Measurements on IrNb3 (Pm-3n) find a = 5.135 Å (experimental value quoted from ICSD 640833). HSE06+D3 predicts that IrNb3 (Pm-3n) has a lattice constant a of 5.061 Å. As measured, LaSi (Pnma) has a = 8.392, b = 3.999, c = 6.062 Å (X-ray diffraction, on the paper's own axes). optB86b-vdW predicts that FeB-type LaSi has a lattice constant a of 8.429 Å, a lattice constant b of 3.988 Å and a lattice constant c of 6.009 Å. Experiment gives CeB4 (P4/mbm) a = 7.208, c = 4.091 Å. B3LYP gives CeB4 (P4/mbm) a lattice constant a of 7.279 Å and a lattice constant c of 4.163 Å. Experimentally, Ge (Fd-3m) has a = 5.66 Å (diamond). r2SCAN+D4 predicts that diamond-cubic Ge (Fd-3m) has a lattice constant a of 5.654 Å. In the lab, ZrO2 (P21/c) shows a = 5.145, b = 5.208 Å (monoclinic (baddeleyite), on the paper's own axes). HSE06 hybrid DFT predicts that m-ZrO2 has a lattice constant a of 5.151 Å, a lattice constant b of 5.197 Å, a lattice constant c of 5.324 Å and a cell angle β of 99.58 degrees. MS2 predicts that AlCaSiN3 (Cc) has a lattice constant a of 9.841 Å, a lattice constant b of 5.647 Å, a lattice constant c of 5.032 Å and a cell angle β of 90.14 degrees. Experimentally, Tl2Cd2S3O12 (P213) has a = 10.421 Å (295 K, diffraction). r2SCAN0 gives langbeinite-type Tl2Cd2S3O12 a lattice constant a of 10.391 Å. Experiment gives RbTi2P3O12 (R-3c) a = 8.35, c = 23.43 Å (rhombohedral). LAK predicts that RbTi2P3O12 (R-3c) has a lattice constant a of 8.350 Å and a lattice constant c of 23.684 Å. r2SCAN0 gives Sr2Si5N8 (Pmn21) a lattice constant a of 5.679 Å, a lattice constant b of 6.805 Å and a lattice constant c of 9.284 Å. As measured, Cr2N (P-31m) has a = 4.76, c = 4.438 Å (hexagonal). r2SCANh gives Cr2N (P-31m) a lattice constant a of 4.964 Å and a lattice constant c of 4.593 Å. When CdSO4 (Pmn21) is measured, a = 6.558, b = 4.698, c = 4.719 Å (diffraction, on the paper's own axes). r2SCANh predicts that α-CdSO4 has a lattice constant a of 6.558 Å, a lattice constant b of 4.707 Å and a lattice constant c of 4.735 Å. Experimentally, InBr (Cmcm) has a = 4.46, b = 12.39, c = 4.73 Å (diffraction, on the paper's own axes). BLYP predicts that InBr (Cmcm) (remark: it relaxed far from the starting structure) has a lattice constant a of 4.855 Å, a lattice constant b of 23.321 Å and a lattice constant c of 4.857 Å.